Simulation summary

crystal  space group  functional  cell volume per atom [Å3/atom]  measured
MnCs₂Br₄F₂  C2/m  r2SCAN+U  32  -
U₂PS  R3̄m  r2SCAN  22  -
cadmium titanate  P2₁/c  r2SCAN  12  CdTiO3 (Pna21): volume 11.03 Å³/atom (diffraction)
Sn₃Fe₂K₂O₁₀  R3  r2SCAN+U  13  -
MoPdKF₆  P4/nmm  r2SCAN+U  17  -
K₂VO₆As  C2  r2SCAN  17  -
ThMg16Al12  I-43m  r2SCAN  20  -
Cu₂LiSi  Fm3̄m  r2SCAN  12  volume 12.04 Å³/atom (diffraction)